Computed values

formula & symmetry & case & lab value & functional & remark & result \\
\hline
Ti2N2Se & P63/mmc, No. 194 & - & - & GGA-PBEsol & - & bulk modulus 166 GPa \\
austenite (Fe) & - & - & volume 11.89 Å³/atom (diffraction) & MS2 & doubtful: the cell isn't fully relaxed & volume 11.0 Å³/atom \\
CeNiCd & P-62m & - & - & HSE & - & formation energy -0.28 eV/atom \\
Mn7Co & R-3m & - & - & GGA-PBEsol & - & formation energy 0.08 eV/atom \\
LiAs3O8 & C2/m, No. 12 & +3% biaxial strain parallel to (001), zero out-of-plane strain & - & HSE & - & calculated smallest direct gap 2.724 eV \\
C10H12As2O8S2 & P-1, No. 2 & - & - & AK13 & - & calculated band gap 1.42 eV \\
AlGaN2 & P3m1, No. 156 & -2.4% [0001] uniaxial strain & - & GGA-PBEsol & - & static dielectric constant 9.3 \\
Ca2RhAlO6 & C2/m, No. 12 & - & - & OFR2 & - & density of states within about 0.2 eV of the Fermi level 0.447 states/eV per atom; spin polarisation near the Fermi level -35.65 %; largest spin moment on one atom 0.870 μB \\
C4H4Cl2 & P-1 & at 4.5 GPa & - & rSCAN & doubtful & hole mass (harmonic mean over directions) 1.838 m_e \\
TmAuGe & P63mc, No. 186 & - & - & PBEsol+SOC & - & magnetic moment 0.43 μB/atom \\
3R-WS2 & R3m, No. 160 & +4.5% [1-100]/[11-20] shear strain & unstrained WS2 (3R, R3m): optical gap 2.07 eV & HSE06+D3 & - & calculated band gap 1.71 eV \\
SbS & P-3m1 & +0.5% biaxial strain in the (0001) plane & - & PBEsol+D3 & doubtful: it relaxed to a cell whose proportions differ from the given one's by over 8% & volume 24.0 Å³/atom \\
Zr4SiN5 & R-3m & - & - & r²SCAN & - & density of states within about 0.2 eV of the Fermi level 0.341 states/eV per atom \\
IrCo2CuAl4 & R-3m, No. 166 & - & - & r²SCAN & doubtful: the cells may be in different spin or electronic states, so their differences needn't come from the stated change & volume 12.3 Å³/atom \\
BaHfV2O8 & P-3m1, No. 164 & - & - & GGA-PBEsol & - & calculated band gap 3.07 eV \\
MgV2S4 & Pnnm, No. 58 & keeping the MgNb2S4 lattice & - & SOGGA & doubtful: the gap is so narrow that the bands may be inverted & hole mass (harmonic mean over directions) 0.935 m_e \\